Simulation summary

At the r2SCAN+U level, monoclinic F6 Fe2 Ni1 in C2/m shows a density of 4.24 g/cm^3.
According to r²SCAN, monoclinic Li1 S3 Ta1 in C2/m (NM calculation) has a volume of 20.3 Å³ per atom.
At the HSEsol level, CsLuSn2Se6 in P1 shows an enthalpy of formation of -0.93 eV atom⁻¹.
According to r²SCAN, half-Heusler ErNiSb in F-43m has a volume of 20.5 Å³ per atom. Measurements on it find a volume of 20.55 Å³/atom (diffraction).
According to GGA-PBE, rhombohedral C1 Gd4 O4 in R-3m has a highest magnetic moment on any atom of 6.86 μ_B, a saturation magnetization of 0.00 T and an energy by which FM order is favored over the best competing order of -4.4 meV per magnetic atom.
At the r²SCAN level, rhombohedral Mn1 Na2 S6 in R-3 shows an enthalpy of formation of -0.68 eV atom⁻¹.
According to GGA-PBE, alpha′-FeCo has a density of 8.28 g/cm^3, an E_compound − E_competing phases of -7 meV per atom, an atomization energy per atom of 5.03 eV atom⁻¹ and a N(EF) of 0.72 per eV per atom. In experiments on it, the density is 8.23 g/cm³ (wairauite, calculated from X-ray cell).
At the GGA-PBE level, orthorhombic Hf1 Pd1 Si1 in Pnma shows an enthalpy of formation of -0.95 eV atom⁻¹.
At the r2SCAN+U level, triclinic Li5 O30 Te7 V3 in P1 shows a density of 5.41 g/cm^3 and an E_compound − E_competing phases of 59 meV per atom.
According to r2SCAN+U, cubic F6 V1 Zr1 in Fm-3m has a degree of spin polarisation of a current flowing in the best direction of 0.0 %, a max. AM spin splitting of 0.00 eV and an avg. altermagnetic splitting ΔE_avg of 0.000 eV.
At the r²SCAN level, monoclinic Cs3 Pb3 Sr1 Tl1 in C2/m shows a volume of 48.1 Å³ per atom.
At the r²SCAN level, triclinic B4 F13 K1 in P1 shows a volume of 13.3 Å³ per atom.
According to a learned potential, Reuss's bound at 300 K, on a structure that the potential relaxed and DFT didn't, CaCo2B2 in I4/mmm has a Reuss bulk modulus at 300 K from a machine-learning interatomic potential of 97 GPa.
At the r2SCAN+U level, tetragonal Fe2 O5 Po1 in P4/mmm shows a total magnetic moment per atom of 0.00 Bohr magnetons per atom.
At the HSE level, orthorhombic Li1 N1 Zn1 in Pnma shows a calculated electronic band gap of 1.94 eV. Measurements on Li1 N1 Zn1 (F-43m) find a band gap of 1.91 eV (at an unstated temperature).
At the r²SCAN level, Cs2LiLaBi2 in Ibam shows a volume of 44.8 Å³ per atom.
At the PBEsol+DMFT at 600 K with no U on the anions, paramagnetic level, Cu2ZnO4 in Fd-3m (double counting: following, kelvin: 600) shows a band gap of the paramagnetic state from DMFT of 0.0 eV, a ratio of the DMFT effective mass to the band mass of 1.4, a Sommerfeld coefficient γ per formula unit from DMFT of 26.7 mJ/(mol K²), a largest long-lived local moment of the paramagnet along a single axis from dynamical mean-field theory of 0.3 μ_B and a maximum instantaneous local moment along a single axis (DMFT) of 0.89 μ_B.
At the r²SCAN level, tetragonal Ga1 Sc4 Zn1 in I422 shows a highest magnetic moment on any atom of 0.31 μ_B, a saturation magnetization of 0.22 T, an unsigned degree of spin polarisation at EF of 22 % and an energy by which FM order is favored over the best competing order of 27 meV per magnetic atom.
At the r2SCAN+rVV10 level, Bi2SeS2 in Pnma shows an enthalpy of formation of -0.44 eV atom⁻¹.
At the r2SCAN+D4 level, triclinic F6 Sb1 Se2 in P-1 shows a calculated min. direct gap of 1.77 eV.
At the r2SCAN+rVV10 level, cubic Fe2 Mn1 S4 in Fd-3m shows an enthalpy of formation of -0.66 eV atom⁻¹.
According to r²SCAN, ScVBO4 in Pnma has an enthalpy of formation of -3.00 eV atom⁻¹.
At the r²SCAN level, rhombohedral Ca5 Sb2 Si1 in R-3m shows an enthalpy of formation of -0.94 eV atom⁻¹.
At the r2SCAN+U level, monoclinic Fe1 Mg1 Mo2 O8 in C2/m shows a highest magnetic moment on any atom of 3.43 μ_B, a saturation magnetization of 0.00 T and an energy by which FM order is favored over the best competing order of -5 meV per magnetic atom.
At the r²SCAN level, Ruddlesden–Popper Sr3Zr2O7 in Cmc21 shows a total magnetic moment per atom of 0.00 Bohr magnetons per atom.
At the r²SCAN level, rhombohedral Mn2 Ni1 Pt1 Sb2 in R3m shows a total magnetic moment per atom of 1.37 Bohr magnetons per atom.
At the r²SCAN level, orthorhombic Cd1 F5 Ga1 in Immm shows a calculated min. direct gap of 4.88 eV.
At the BEEF-vdW level, anti-Ruddlesden-Popper Ca4Sb2O in I4/mmm shows a volume of 26.3 Å³ per atom. In experiments on it, the volume is 25.53 Å³/atom (diffraction).
At the r²SCAN level, orthorhombic Ag1 S4 Ti1 V1 in Imma shows a total magnetic moment per atom of 0.00 Bohr magnetons per atom.
According to r²SCAN, tetragonal Cd2 Te3 Tl2 in I-4m2 has a density of 6.88 g/cm^3, an E_compound − E_competing phases of 39 meV per atom and an atomization energy per atom of 2.31 eV atom⁻¹.
At the r²SCAN level, trigonal In4 Pd5 in P-3m1 shows a density of 10.64 g/cm^3, an E_compound − E_competing phases of 49 meV per atom, an atomization energy per atom of 3.88 eV atom⁻¹ and a N(EF) of 0.35 per eV per atom.
According to DFT-LDA, orthorhombic Fe1 Sc1 Zr2 in Cmcm has an enthalpy of formation of -0.12 eV atom⁻¹.